1. vanadium tungsten molybdenum silicide (VWMo2Si8) (#123): HSE06 bulk modulus B_0 223 GPa
2. Bi3CuGe2 (#44): PET-MAD-S 1.6 (machine-learned potential) bulk modulus B_0 46 GPa
3. ordered TiS1.5Te0.5 (#31): rVV10 bulk modulus B_0 33 GPa
4. NaLiAgP (F-43m): PBEsol bulk modulus B_0 57 GPa
5. TaV2Mo5 (I4/mmm): PBEsol bulk modulus B_0 251 GPa
6. magnesium titanium oxide (MgTiO3) (#12): PBEsol bulk modulus B_0 119 GPa; vs expt.: MgTiO3 (R-3): bulk modulus = 161 GPa (single crystal, high-pressure single-crystal X-ray diffraction)
7. NbPt2Ni (I-4m2): PBEsol bulk modulus B_0 265 GPa
8. CsI6Sb (#166): PBEsol+D3(BJ) bulk modulus B_0 23 GPa
9. intermetallic Zr7Au (#123): PET-OMAD-S (machine-learned potential) (remark: doubtful: it relaxed to a cell whose proportions differ from the given one's by over 8%) bulk modulus B_0 95 GPa
10. intermetallic ScRhAu2 (#123): PBEsol bulk modulus B_0 177 GPa
11. intermetallic ScNi4Pb (#65): PBEsol bulk modulus B_0 147 GPa
12. cesium lithium iridium chloride (Cs2LiIrCl6) (#225): PET-MAD-S 1.6 (machine-learned potential) bulk modulus B_0 26 GPa
13. ordered LaIn0.5Al0.5 (#225): PBEsol bulk modulus B_0 55 GPa
14. intermetallic Ta4Nb2MoW5 (#107): PET-OMat-S (machine-learned potential) bulk modulus B_0 231 GPa
15. CaZrTiPt2 (I-4m2): PBEsol bulk modulus B_0 119 GPa
16. BiO8Sb3 (#5): PBEsol bulk modulus B_0 93 GPa